DFT results

Within EAM (force field), CsCl-type AlNi (+1.5% isotropic strain within the (111) plane) is found to have a volume of 11.6 Å³ per atom. When unstrained AlNi (Pm-3m) is measured, the volume is 11.96 Å³/atom (diffraction). Within PBE, orthorhombic Pb3HfTi2O9 (Pmm2) (remark: doubtful) is found to have a mean distance from the Hf site to its 5 nearest neighbours of 2.047 Å. Within LDA, tetragonal LiCa2LaTi4O12 (I4/mmm) (at 4 gigapascals) is found to have a lattice constant a of 5.363 Å, a lattice constant c of 15.18 Å, a density of 4.636 g/cm³, a mean distance to the nearest neighbour of 2.046 Å, a shortest distance from Li to its first shell of neighbours of 2.682 Å and a longest distance from Li to its first shell of neighbours of 2.731 Å. trigonal ZrSi3Ge4 (P3m1) was studied in HSE06, where its computed smallest direct gap equals 0.980 eV. hexagonal TaSnTe4 (P-6m2) was studied in rev-vdW-DF2, where its density equals 7.678 g/cm³, its mean distance to the nearest neighbour equals 2.945 Å, its lattice constant a equals 3.701 Å, its lattice constant c equals 14.77 Å and its mean distance from the Sn site to its 6 nearest neighbours equals 3.079 Å. Within LDA, InAlPSb (Pmm2) is found to have a computed smallest direct gap of 0.354 eV. hexagonal Sc2AlP3 (P-6m2) (at the lattice parameters of Sc2AlAs3) was studied in PBE, where its density of states within about 0.2 eV of the Fermi level equals 0.184 states/eV per atom. AuCuSn2 (P-3m1) (+1.5% uniaxial strain along [1-100]) was studied in PET-MAD-S 1.6 (machine-learned potential), where its energy relative to the unstrained cell equals 0.743 meV/atom and its uniaxial stress, positive in tension equals 0.789 GPa. Within MACE-MPA-0 (machine-learned potential), orthorhombic TaNb2CN2 (Imm2) (-1.5% isotropic strain within the (001) plane) is found to have a volume of 11.1 Å³ per atom. InGaSe2 (R3m) was studied in r²SCAN+D3(BJ) (remark: doubtful: it includes the strain energy of another functional's geometry), where its formation energy equals -0.65 eV per atom. CrVO4 (P-421m) (-2.4% biaxial strain in the (100) plane) was studied in PET-OMat-S (machine-learned potential), where its volume equals 10.1 Å³ per atom. Measurements on unstrained CrVO4 (Cmcm) find a volume of 11.38 Å³/atom (diffraction). Within PBE, rhombohedral Ga5N2P2As (R3m) (ε_[0001] = -1%, uniaxial) is found to have a volume of 17.6 Å³ per atom. Cu2InGaS4 (I-4) was studied in PET-MAD-S 1.6 (machine-learned potential), where its volume equals 19.9 Å³ per atom. Within PBE, tetragonal HfO2 (P42/nmc) (+2.25% isotropic strain within the (001) plane) is found to have a volume of 11.7 Å³ per atom. In the lab, unstrained HfO2 (P21/c) shows a volume of 11.53 Å³/atom (diffraction). orthorhombic CoAg3 (Pmm2) (ε_[100] = +3%, uniaxial) was studied in EAM (force field), where its volume equals 15.9 Å³ per atom. Within MACE-MPA-0 (machine-learned potential), CaLaTa2O6 (Fm-3m) is found to have a formation energy of -2.91 eV per atom. Within LDA, monoclinic ZrTi2N3 (C2/c) is found to have a formation energy of -2.21 eV per atom. Ti2Rh3Co3 (P-4m2) (+1.5% biaxial strain in the (001) plane, other dimensions held) was studied in PBE, where its mean distance to the nearest neighbour equals 2.625 Å, its shortest distance from Ti to its first shell of neighbours equals 2.610 Å and its longest distance from Ti to its first shell of neighbours equals 2.703 Å. Ti8O13 (R-3) was studied in PBE (remark: doubtful: the gap is so narrow that the bands may be crossed or inverted), where its computed smallest direct gap equals 0.216 eV. Within SevenNet-0 (machine-learned potential), cubic ZrO2 (remark: without LO-TO splitting) is found to have a highest zone-center phonon frequency of 553 cm⁻¹. In experiments on ZrO2 (monoclinic, P21/c), the highest zone-centre phonon is 753 cm⁻¹ (powder, Raman spectroscopy). Within PBE, rhombohedral LiGaF4 (R-3m) is found to have a mean electron effective mass of 0.59 electron masses. orthorhombic AlB2P3 (Fmm2) was studied in PET-MAD-S 1.6 (machine-learned potential) (remark: doubtful: it includes the strain energy of another functional's geometry), where its formation energy equals 0.05 eV per atom. Within PBE, cubic CeMg (Pm-3m) is found to have a volume of 29.6 Å³ per atom. Experimentally, it has a volume of 29.61 Å³/atom (diffraction). Within PBE, tetragonal GeSnSTe (P4/mmm) (at 8 gigapascals) is found to have a volume of 23.7 Å³ per atom. Within PBE, orthorhombic RuCuAl2 (Cmme) (shear strain of +4.5% between the [010] and [001] directions) is found to have a density of states within about 0.2 eV of the Fermi level of 0.489 states/eV per atom, an energy relative to the unstrained cell of 6.817 meV/atom and a shear stress of 3.566 GPa. Within HSEsol, a two-dimensional structure of ordered Sn0.5Ge0.5Se2 (ε_biax = -1.2% in plane) (remark: doubtful: the step to a band edge, which was taken from another method's bands, may not hold here) is found to have a computed smallest direct gap of 0.881 eV. Within PBE+D3(BJ), Sn3Se4Te2 (P-3m1) (+2% biaxial strain in the (0001) plane) is found to have a lattice constant a of 3.981 Å, a lattice constant c of 17.74 Å, a density of 6.325 g/cm³, a mean distance to the nearest neighbour of 2.829 Å, a shortest distance from Sn to its first shell of neighbours of 2.768 Å and a longest distance from Sn to its first shell of neighbours of 2.941 Å. cubic Ta6PbSn (Pm-3) was studied in PET-OMAD-S (machine-learned potential), where its lowest optical phonon at the zone centre (negative if imaginary) equals 66.04 cm⁻¹. Within PBE+D3(BJ), hexagonal WS2 (P63/mmc) (+3.6% (0001) biaxial strain, out-of-plane dimension fixed) is found to have a computed smallest direct gap of 1.420 eV. Experiment gives WS2 (P63/mmc) a smallest direct gap of 1.97 eV (roughly, as the A exciton's energy, at an unstated temperature, by spectroscopic ellipsometry, on exfoliated multilayer flakes). Within PET-OMat-S (machine-learned potential), tetragonal GaSbP2 (P-4m2) (remark: without LO-TO splitting) is found to have a highest zone-center phonon frequency of 296 cm⁻¹. Within r²SCAN+rVV10, tetragonal ZrNbN2 (P4/mmm) is found to have a computed band gap of 0.00 eV. Within GW (G₀W₀@LDA), cubic WO3 (ε_[001] = +1%, uniaxial) is found to have a computed smallest direct gap of 2.301 eV. In the lab, unstrained WO3 (P21/c) shows a smallest direct gap of 3.5 eV (direct optical gap, photoelectrochemical).